tetragonal CsSnIBr2 (space group P4/mbm, tetragonal) / r2SCAN+rVV10 / theoretical density: 4.46 g/cm3 / formation energy with respect to competing phases: 7 meV atom⁻¹ / atomisation energy per atom: 2.99 eV/atom
tetragonal Li2PbGeS4 (space group I-42m, tetragonal) / HSE06 hybrid DFT / calculated E_gap: 3.05 eV [measured: band gap 2.41 eV]